First-principles data

CaMg2Cu3 (P4/mmm) by r²SCAN+SOC => near-Fermi-level density of states (DOS, window half-width ≈ 0.2 eV) 0.385 states/eV per atom
Ta2InC (tantalum indium carbide) (No. 160) by PET-OMAD-S (machine-learned potential) => bulk elastic modulus 173 GPa
MoAlGe (molybdenum aluminum germanide) (No. 153) by r2SCAN => theoretical density 7.257 g/cm³, mean distance to the closest neighbouring atom 2.618 angstrom, unit cell dimension a 4.819 angstrom, cell parameter along the c axis 6.674 angstrom, ⟨d⟩ from the Al site to its 10 NNs 2.719 angstrom
MnBa2TeO6 (No. 225), -1.5% biaxial strain in the (001) plane by PBEsol (remark: not the ground state) => maximum local spin moment 4.035 Bohr magnetons, strain energy 3.434 meV per atom, ⟨σ_∥⟩ (tension positive) -2.930 GPa; vs lab value: unstrained MnBa2TeO6 (Fm-3m): ordered moment 4.34 μB (for Mn, 2.1 K, neutron powder diffraction)
Ga5PAs4 (No. 119) by PBEsol => electron band mass 0.04 m_e
TaW2B6 (tantalum tungsten boride) (No. 166), -1.5% uniaxial strain along [11-20], other dimensions held by mBEEF => near-Fermi-level density of states (DOS, window half-width ≈ 0.2 eV) 0.296 states/eV per atom, strain energy 4.225 meV per atom, uniaxial stress (+ tensile, − compressive) -10.26 GPa
VSe2 (R3m) by r²SCAN+D3(BJ) => unit cell dimension a 3.330 angstrom, cell parameter along the c axis 19.02 angstrom, theoretical density 5.699 g/cm³, mean distance to the closest neighbouring atom 2.487 angstrom, minimum first-shell distance around V 2.486 angstrom, maximum first-shell V–neighbour separation r_max 2.490 angstrom
In3AlAs4 (indium aluminum arsenide) (No. 115) by PET-OMat-S (machine-learned potential) => E_f -0.28 eV/atom